compound	space group	case	lab value	functional	remark	result
anti-CdCl2-type cesium monoxide	-	biaxially strained by +2.4% in the (0001) plane, cell otherwise fixed	-	DFT (LDA)	-	energy relative to the unstrained structure 4.379 meV/atom; mean in-plane stress σ_∥ (positive = tensile) 0.897 GPa
Ta2O5 (tantalum(V) oxide)	C2/m	biaxial ε_∥ = +1%, (100) plane	unstrained Ta2O5 (phase not stated): density = 8.2 g/cm³ (printed as specific gravity)	DFT-PBE	-	a-axis length 8.672 angstrom; cell length b 6.803 angstrom; unit cell dimension c 6.007 angstrom; ρ_calc 5.572 g/cc; avg. NN distance r_NN 1.893 angstrom; shortest O–X distance (X in the first shell) 1.868 angstrom
In3NAs2	P3m1	lattice parameters set to In3NP2 values	-	LAK	-	mean density of states in a window of roughly ±0.2 eV centred on E_F 0.079 states/eV per atom
CoPtNi6	P4/mmm	-	-	MACE-MPA-0 (machine-learned potential)	-	second-order elastic constant C44 130.7 GPa; isotropic Poisson ratio (VRH) 0.304; polycrystalline longitudinal elastic wave velocity v_l 5.726 km/s; shear sound speed (polycrystalline) 3.040 km/s; θ_D from elastic constants 446.6 K
AlVSe4	I-4	-	-	DFT-PBEsol	-	mean atomic volume 25 Å³/atom
CuVP2S6	C2	-	-	DFT (LDA)	-	enthalpy of formation -0.5 eV/atom
hexagonal WC	P-6m2	-	-	DFT-PBE	-	minimum optical phonon frequency ω_min at the Γ point (imaginary modes negative) 565.0 1/cm
HfSiO4 (hafnium(IV) silicate)	F-43m	uniaxially strained by -2.4% along [111]	unstrained HfSiO4 (I41/amd): volume = 10.73 Å³/atom (diffraction)	PET-OMat-S (machine-learned potential)	-	mean atomic volume 23 Å³/atom
K3TaNb2O9	P4mm	uniaxially strained by +3% along [110]	-	DFT-PBEsol	-	mean atomic volume 13 Å³/atom
TiVC2	P4/mmm	-	-	PET-OMat-S (machine-learned potential)	-	minimum optical phonon frequency ω_min at the Γ point (imaginary modes negative) 291.9 1/cm
orthorhombic tridymite (silicon(IV) oxide)	C2221	+4.5% [010] uniaxial strain, lateral dimensions fixed	SiO2 (amorphous): electron mass = 0.5 m_e (film, tunnelling effective mass, thermally grown thin oxide, Fowler-Nordheim tunnelling)	revPBE+D3(BJ)	-	electron band mass 0.95 m₀
RuCuGa	I4mm	-	-	PET-OMAD-S (machine-learned potential)	-	mean atomic volume 13 Å³/atom
LaIrSi3	I4mm	-2.25% biaxial strain in the (110) plane	-	DFT-PBEsol	-	mean density of states in a window of roughly ±0.2 eV centred on E_F 0.323 states/eV per atom; energy relative to the unstrained structure 14.07 meV/atom; mean in-plane stress σ_∥ (positive = tensile) -5.665 GPa
Cs2NaGaF6	Fm-3m	-	-	DFT-PBE	-	calculated direct gap E_g,dir 6.161 eV
Cu2ZnTiS4	I-4	-	-	DFT-r2SCAN	-	mean atomic volume 19 Å³/atom
Nb2O5 (niobia)	I4/mmm	-	Nb2O5 (α, P2/m): formation enthalpy = -1902 kJ/mol (298 K)	revTPSS	doubtful: it includes the strain energy of another functional's geometry	enthalpy of formation -2.5 eV/atom
Cr3Mo3CN5	P3m1	-	-	DFT-PBE	-	ρ_calc 7.568 g/cc; avg. NN distance r_NN 2.084 angstrom; a-axis length 2.973 angstrom; unit cell dimension c 15.08 angstrom; average nearest-neighbor distance at the 6-coordinate Cr site 2.079 angstrom
Cd2Sb2O7 (cadmium pyroantimonate)	Fd-3m	biaxial ε_∥ = -1%, (001) plane	-	HSE06@PBE	-	calculated energy gap 1.9 eV
ordered CsI0.5Br0.5	Fm-3m	biaxial ε_∥ = -1.6%, (001) plane	-	DFT-PBE	-	calculated direct gap E_g,dir 3.968 eV
Ge2Si	I4/mmm	-	-	DFT-r2SCAN	-	mean atomic volume 19 Å³/atom
CsRbFCl	P4mm	uniaxially strained by +0.5% along [110]	-	HSE06@PBE	-	calculated direct gap E_g,dir 6.287 eV
BaTiO3	Amm2	-	-	DFT-PBEsol	-	relative energy E_rel (reference: P4mm structure) -1.03 meV/atom
Rb2PbO3	Cmcm	-	-	AM05	doubtful	hole effective mass (harmonic mean over directions) 2.405 m₀
ordered Ge0.5Sn0.5O	P4mm	-	-	MACE-MPA-0 (machine-learned potential)	doubtful: it includes the strain energy of another functional's geometry	enthalpy of formation -1.2 eV/atom
TaNbO5	Cm	-	-	MACE-MPA-0+D3(BJ) (machine-learned potential)	-	mean atomic volume 14 Å³/atom
Co2HfSi2	I4/mmm	biaxial ε_∥ = -4.5%, (001) plane	-	RPBE+SOC	-	mean density of states in a window of roughly ±0.2 eV centred on E_F 0.477 states/eV per atom
Lu3CuS3Te2	P-62m	biaxial ε_∥ = +3%, (10-10) plane	-	MACE-MPA-0 (machine-learned potential)	-	mean atomic volume 37 Å³/atom
ordered In0.125Al0.875P	R3m	-	-	DFT-r2SCAN	-	calculated energy gap 1.3 eV
Ge4SSeTe2	-	two-dimensional (2D) nanosheet	-	DFT-HSE06	doubtful	electron affinity χ 3.6 eV
YI3 (yttrium triiodide)	-	two-dimensional (2D) nanosheet, lattice parameters set to SbI3 values	-	DFT-HSE06	-	electron affinity χ 3.2 eV
SnPtSe4	P2/m	biaxial ε_∥ = +0.5%, (100) plane	-	r2SCAN+D3(BJ)	-	mean atomic volume 24 Å³/atom
SnS	P63mc	-	-	r2SCAN+rVV10	doubtful: it relaxed to a cell whose proportions differ from the given one's by over 8%	minimum optical phonon frequency ω_min at the Γ point (imaginary modes negative) 38.35 1/cm